DFT results

Crystal  Space group  System  Functional  Remark  Result  lab value
δ′-niobium(III) nitride  -  +2% isotropic strain within the (0001) plane  GGA-PBE  -  near-Fermi-level density of states (DOS, window half-width ≈ 0.2 eV) 0.242 states/eV per atom; ⟨vF⟩ 4.487 10⁵ m/s; free-carrier plasma energy averaged over all directions 3.422 eV; ħω_p,ab 3.199 eV; c-axis Drude plasma frequency 3.828 eV; product of resistivity and electron mean free path, averaged over directions 20.10 10⁻¹⁶ Ω m²  NbN (Fm-3m): plasma energy 7.17 eV (film, 295 K, Drude-Lorentz fit to published optical spectra), plasma energy 10.6 eV (film, ellipsometry)
tetragonal TiSi₃C₄  P4̄m2  -  GFN1-xTB (tight binding)  -  reciprocal of the direction-averaged inverse hole effective mass 1.224 m_0; Hill shear modulus 85.68 GPa; Young's modulus (Voigt–Reuss–Hill average) 222.6 GPa; elastic modulus C11 362.7 GPa; elastic modulus C12 75.33 GPa  -
rhombohedral AlBAs₂  R3m  -0.8% isotropic strain within the (0001) plane  PBEsol on HSE06 bands + SOC  -  mean mobility of electrons over crystal directions at 300 K 392.4 cm2/V·s; μn (∥ strain plane, avg., 300 K) 342.1 cm2/V·s; μe at 300 K (⊥ strained plane) 493.2 cm2/V·s; orientation-averaged mobility of holes at 300 K 667.0 cm2/V·s; mean in-plane hole mobility at 300 K (plane of strain) 904.1 cm2/V·s; hole mobility μh normal to the plane of strain at 300 K 192.8 cm2/V·s  -
tetragonal HfVCSi  P4/mmm  -  GGA-PBEsol  -  formation energy 0.15 eV/atom  -
B3 beryllium telluride  -  +0.75% isotropic strain within the (001) plane  mBJ  -  calculated band gap 2.56 eV  unstrained BeTe (zinc blende, F-43m): band gap 2.8 eV (300 K, indirect, optical reflection)
cubic boron monophosphide  -  at 5 gigapascals  revPBE  -  calculated band gap 1.19 eV  BP (F-43m) at ambient pressure: band gap 2.0 eV (298 K)
antifluorite dimagnesium stannide  -  -  WC+SOC  doubtful  near-Fermi-level density of states (DOS, window half-width ≈ 0.2 eV) 0.088 states/eV per atom  -
Na3VSe4  I-43m  -  PBE0  -  calculated band gap 2.19 eV  -
alpha-scandium  -  -  r²SCAN  -  average volume per atom 25.0 Å³ per atom  volume 24.81 Å³/atom (diffraction)
HfSiO4  I41/amd  -  WC  -  reciprocal of the direction-averaged inverse hole effective mass 2.215 m_0  -
cubic ordered AlSb₀.₇₅P₀.₂₅  P4̄3m  -  GGA-PBEsol  -  isotropic average of the lattice thermal conductivity tensor at 300 K 27.00 W/m·K; isotropic average of the lattice thermal conductivity tensor at 300 K in the absence of isotopic disorder 27.74 W/m·K  -
γ-titanium monoaluminide  P4/mmm  at 2 gigapascals  r²SCAN  -  intrinsic resistivity at 300 K 16.5 micro-ohm cm  TiAl (phase not stated) at ambient pressure: resistivity 48.5 μΩ cm (fused sample)
GaAl2NSb2  Cm  -  GGA-PBEsol  -  formation energy -0.22 eV/atom  -
phase III nitrate of potash  -  at 8 gigapascals  GGA-PBEsol  -  average volume per atom 11.6 Å³ per atom  KNO3 (R3m) at ambient pressure: volume 15.92 Å³/atom (diffraction)
CdTe (cadmium(II) telluride)  -  +1% isotropic strain within the (001) plane  Stillinger-Weber (force field)  -  average volume per atom 34.8 Å³ per atom  unstrained CdTe (F-43m): volume 34.01 Å³/atom (diffraction)
hexagonal close-packed elemental magnesium  -  at 2 gigapascals  GGA-PBE  -  elastic modulus C33 79.87 GPa; elastic modulus C44 20.72 GPa; Hill-averaged Poisson ratio 0.285; longitudinal acoustic velocity (polycrystalline average) 6.302 km s⁻¹; shear sound speed (polycrystalline) 3.458 km s⁻¹; elastic-constant Debye temperature TD 410.7 K  Mg (P63/mmc) at ambient pressure: Poisson's ratio 0.29 (isotropic), longitudinal speed of sound 5.77 km/s (drawn, annealed), transverse speed of sound 3050 m/s (mean value), Debye temperature 320 K (calorimetric, from Cv measurements); Mg (hexagonal, P63/mmc) at ambient pressure: C33 59.4 GPa (single crystal), C44 16.3 GPa (single crystal, 298 K, adiabatic)